Computed values

Formula, Symmetry, Case, Method, Remark, Result, measured
ZrHfBa2Se6, "P-3m1, trigonal", -, SevenNet-l3i5 (machine-learned potential), -, formation enthalpy -1.6 eV per atom, -
B11 TiAu, P4/nmm, -, PBEsol, -, "near-Fermi-level density of states (DOS, window half-width ≈ 0.2 eV) 0.523 states/eV per atom", -
ZrO2, Pca21, -, optB86b-vdW, -, calculated E_gap 3.9 eV, ZrO2 (phase not stated): band gap 5.8 eV (gate oxide)
NbLiO3, "Cmcm, orthorhombic", -, MS2, doubtful: it includes the strain energy of another functional's geometry, formation enthalpy -2.4 eV per atom, "NbLiO3 (rhombohedral, R3c): formation enthalpy -1342 kJ/mol (powder, 298 K, oxide melt solution calorimetry with thermochemical cycle)"
Ni3Pd2, "Immm, orthorhombic", non-spin-polarized, r2SCAN, doubtful: it includes the strain energy of another functional's geometry, total energy relative to the FM-initialised calculation 105.2 meV per Ni atom, -
cubic perovskite MnKF3, "Pm-3m, cubic", (001)-layered antiferromagnetic order, rev-vdW-DF2+U, -, largest local spin magnetic moment μ_spin 4.672 μ_B, "MnKF3 (perovskite, Pm-3m): ordered moment 5 μB (for Mn)"
Hg2SSe, P-4m2, -, PBE, -, cell volume per atom 29 Å^3/atom, -
Ni4SiGe3, "Pm, monoclinic", at p = 6 GPa, LDA, -, "near-Fermi-level density of states (DOS, window half-width ≈ 0.2 eV) 0.278 states/eV per atom", -
BaSrHfSnO6, P42/mmc, -, MACE-MPA-0 (machine-learned potential), -, cell volume per atom 14 Å^3/atom, -
Sr3SSe2, P-6m2, -, PET-OMat-S+D3(BJ) (machine-learned potential), -, formation enthalpy -2.1 eV per atom, -
AlNi2PtCu4, "R-3m, rhombohedral", -, WC, -, calculated E_gap 0.0 eV, -
W3O8, Cmmm, +1.5% biaxial strain in the (001) plane, PBE, doubtful, "near-Fermi-level density of states (DOS, window half-width ≈ 0.4 eV) 0.338 states/eV per atom", -
cubic diamond (C), -, -1% uniaxial deformation along [110], PBE0@PBE, -, calculated E_gap 5.8 eV, "C (diamond, Fd-3m): band gap 5.45 eV (undoped)"
Be3SrO4, "P-62c, hexagonal", -, revPBE, -, cell volume per atom 11 Å^3/atom, volume 10.21 Å³/atom (diffraction)
W2MoSi6, C222, -, r2SCAN, -, cell volume per atom 13 Å^3/atom, -
tetragonal TiPbO3, -, (110)-plane biaxial strain: +2%, WC, -, calculated E_gap 1.7 eV, -
In2SeS, -, 2D slab, HSE06@PBE, doubtful, ionization potential (IP) 6.7 eV, -
Ge2Sb2Te5, "Cm, monoclinic", "+2.4% [001] uniaxial strain, lateral dimensions fixed", PBEsol, -, average distance from each atom to its closest neighbor 2.847 Å; shortest Te nearest-neighbour distance 2.735 Å; distance from Te to its farthest first-shell neighbor 3.299 Å, -
In5Y3N8, "Cmm2, orthorhombic", (001)-plane biaxial strain: -2.4%, LDA, -, cell volume per atom 12 Å^3/atom, -
Ni3Ca2Ge2, "Pmma, orthorhombic", -, PBE, -, cell volume per atom 18 Å^3/atom, -
SnPb7S4Se4, "Cmmm, orthorhombic", "-1.5% biaxial strain parallel to (100), zero out-of-plane strain", PBE, -, "strain-induced change in total energy 4.864 meV/atom; average in-plane normal stress (+ tensile, − compressive) -1.878 GPa", -
In2GaAlSb4, P-4m2, -, r2SCAN, -, Debye characteristic temperature from elastic data 237.8 K, -
GaInSb2, "P3m1, trigonal", shear strain of +4.5% between the [11-20] and [1-100] directions, PET-MAD-S 1.6 (machine-learned potential), -, minimum optical phonon frequency ω_min at the Γ point (imaginary modes negative) 40.30 1/cm, -
ScCsBr2Cl, "P4/mmm, tetragonal", -, PBEsol, -, length of lattice vector a 5.361 Å; c 5.051 Å; crystal density 4.268 g cm⁻³; average distance from each atom to its closest neighbor 2.819 Å; shortest Sc nearest-neighbour distance 2.526 Å; distance from Sc to its farthest first-shell neighbor 2.681 Å, -
YSi2NbO8, I-4m2, -, PBEsol, -, calculated E_gap 2.7 eV, -
Mg4STe3, "P-4m2, tetragonal", "+1.5% biaxial strain parallel to (001), zero out-of-plane strain", HSE06@PBE, -, calculated lowest direct bandgap 2.792 eV, -
HfZrPb2O6, "Cm, monoclinic", at the lattice parameters of Pb2ZrTiO6, vdW-DF2, doubtful, electron band mass 0.35 m0, -
1T-SnSe2, P-3m1, -, PET-OMAD-S+D3(BJ) (machine-learned potential), -, cell volume per atom 23 Å^3/atom, volume 25.73 Å³/atom (diffraction)
Ga2TeSe, "R3m, rhombohedral", at p = 2 GPa, SevenNet-0+D3(BJ) (machine-learned potential), without LO-TO splitting, maximum zone-center phonon frequency (no LO-TO splitting) 290 1/cm, -
FeRuBi2O6, "R3, rhombohedral", (0001)-plane biaxial strain: -2%, PBEsol, -, cell volume per atom 12 Å^3/atom, -
NiPtGe2, "P21/m, monoclinic", (001)-plane biaxial strain: +1.5%, PBEsol, -, "near-Fermi-level density of states (DOS, window half-width ≈ 0.2 eV) 0.334 states/eV per atom; strain-induced change in total energy 4.287 meV/atom; average in-plane normal stress (+ tensile, − compressive) 3.341 GPa", -
B-alpha SnCsI3, -, +1.6% uniaxial deformation along [001], r2SCAN+SOC, -, strain-induced change in total energy 1.469 meV/atom; σ_uniaxial (tensile > 0) 0.587 GPa, -